formula  space group  case  theory  ionisation energy [eV]  experimental value
ordered Mg₀.₅Cd₀.₅S(112̄0)  No. 160  slab thickness = 6.1 Å  DFT-r2SCAN  6.28  -
Tl₂O (thallium(I) oxide)  -  2D sheet  r2SCANh+D4  5.31  -
HfSiC₂(112̄0)  No. 156  slab thickness = 6.7 Å  PW91  3.78  -
ordered CdSe₀.₅Te₀.₅(112̄0)  No. 156  slab thickness = 4.4 Å  PBE0@PBE  6.59  -
wurtzite zinc oxide(101̄0)  No. 186  slab thickness = 8.5 Å  PBEsol+D3  5.90  ionisation energy = 8 eV ((10-10) face)
Cu₄TiS₄(001)  No. 121  slab thickness = 20.9 Å  DFT-PBEsol  5.63  -
Ga₃Al₂P₂As₃(100)  No. 44  slab thickness = 8.0 Å  DFT-PBE  5.28  -
CuPt-ordered Ga₀.₅Al₀.₅As(112̄0)  -  slab thickness = 6.1 Å  PBE+D3(BJ)  5.11  -